DFT results

Calculations on CaLaO$_{2}$ [I4$_{1}$/amd, No. 141] with r2SCAN yield a modulus of rigidity of 69 GPa and a Young's modulus E of 174 GPa.
With HSE06, we obtain for delafossite AgAlO2 [R-3m] a calculated minimum direct band gap of 4.15 eV.
Calculations on CoZn$_{3}$ [P-6m2, No. 187] with r2SCAN (remark: the magnetic order is undecided) yield a total magnetic moment per atom of 0.00 Bohr magnetons per atom.
Calculations on Cd$_{2}$Si$_{3}$Se$_{8}$ [P-4, No. 81] with r2SCAN yield a V/N of 27.1 Å3/atom.
With HSE06, we obtain for BaAu$_{2}$GeS$_{4}$ [I222, No. 23] a calculated minimum direct band gap of 1.91 eV.
Calculations on Zn$_{2}$Pt$_{2}$SnO$_{8}$ [Pnnm, No. 58] with HSEsol yield a calculated E$_{g}$ of 2.79 eV.
Calculations on NiAs$_{2}$O$_{4}$ [P4$_{2}$/mbc, No. 135] with r2SCAN+U yield a largest site-resolved magnetic moment of 1.70 Bohr magnetons, a saturation magnetization of 0.00 T and an energy change from FM to the most stable non-FM ordering of -7 meV per magnetic atom.
With r2SCAN, we obtain for BaSnGe [Pnma, No. 62] a ρ$_{calc}$ of 5.38 g/cm^3 and a cohesive energy per atom of 3.68 eV/atom.
With r2SCAN, we obtain for Li$_{4}$UO$_{5}$ [I4/m, No. 87] a V/N of 9.9 Å3/atom.
Calculations on Hg2ZnS3 [Imm2] with HSE06 yield a calculated minimum direct band gap of 1.14 eV.
With r2SCAN, we obtain for ScGa2RhO6 [R-3m] a ρ$_{calc}$ of 5.91 g/cm^3, a signed distance to the hull of all other phases (positive above) of 51 meV atom⁻¹ and a cohesive energy per atom of 5.41 eV/atom.
Calculations on Sc$_{3}$ZrN$_{4}$ [Cmmm, No. 65] with r2SCAN yield a ρ$_{calc}$ of 5.08 g/cm^3, a signed distance to the hull of all other phases (positive above) of -1 meV atom⁻¹, a cohesive energy per atom of 6.78 eV/atom and an electronic density of states at the Fermi level N(E$_{F}$) of 0.15 per eV per atom.
With r2SCAN, we obtain for the (331) Co$_{2}$MnAl surface [Fm-3m, No. 225] a specific surface energy of 2.55 J/m².
With r2SCAN+rVV10, we obtain for Ba$_{3}$TeO$_{6}$ (barium orthotellurate) [I4$_{1}$/a, No. 88] a ΔE$_{f}$ of -2.58 eV/atom.
Calculations on Be5Si2N6 [Pmm2] with r2SCAN yield a total magnetic moment per atom of 0.00 Bohr magnetons per atom.
Calculations on AgThNTe [P4/nmm, No. 129] with r2SCAN yield a bulk elastic modulus of 76 GPa.
Calculations on ScTi$_{2}$B$_{6}$ [P6/mmm, No. 191] with phonons alone in PBEsol, at 300 K yield an electron MFP at 300 K of 24.3 nm.
With r2SCAN, we obtain for the (101) NaTh$_{2}$Si$_{6}$N$_{11}$ surface [P4bm, No. 100] a specific surface energy of 1.92 J/m².
With r2SCAN, Reuss's bound at 300 K, we obtain for MgCr$_{2}$O$_{4}$ (magnesium chromite) [Fd-3m, No. 227] a r2SCAN Reuss-averaged bulk modulus at 300 K of 182.0 GPa. Experimentally, MgCr2O4 (Fd-3m) has a bulk modulus of 189 GPa (spinel).
With phonons at Γ and the response to a field (r2SCAN+rVV10), we obtain for In$_{2}$Al$_{2}$SnTe$_{4}$ [C2, No. 5] (temperature: 600, bands: hse06, carriers: electrons, doping: 19) a static relative permittivity supplied to AMSET of 12.0 and an effective polar-mode energy E$_{po}$ of 20 meV.
With AMSET without the carriers' screening of phonons (r2SCAN's bands fitted to HSE06's, with spin-orbit coupling), we obtain for Ba$_{2}$AuBi [Fm-3m, No. 225] (temperature: 300, bands: hse06, carriers: holes, doping: 19) a hole mobility at 300 K (AMSET) of 272 cm² V⁻¹ s⁻¹, a μ$_{h}$ (AMSET, 300 K, second-best axis) of 272 cm² V⁻¹ s⁻¹, a POP share of the total hole scattering rate at 300 K (pure crystal) of 98 %, a polar optical phonon scattering rate of holes in the pure crystal at 300 K of 32.8 per ps, a hole mobility at p = 10¹⁹ cm⁻³ and 300 K (AMSET) of 217 cm² V⁻¹ s⁻¹ and a hole conductivity σ$_{p}$ from AMSET (10¹⁹ holes/cm³, 300 K) of 348 S/cm.
Calculations on SrHg3Ti4O12 [R-3] with DD-r2SCANH with spin-orbit coupling yield a DD-r²SCANH direct–fundamental gap difference E$_{g}$,dir − E$_{g}$ of 0.00 eV.
Calculations on Hf2BeGeTe [P-6m2] with r2SCAN+rVV10 yield a bulk elastic modulus of 126 GPa.
Calculations on GaVO3 [R-3] with r2SCAN+U yield a bulk elastic modulus of 229 GPa.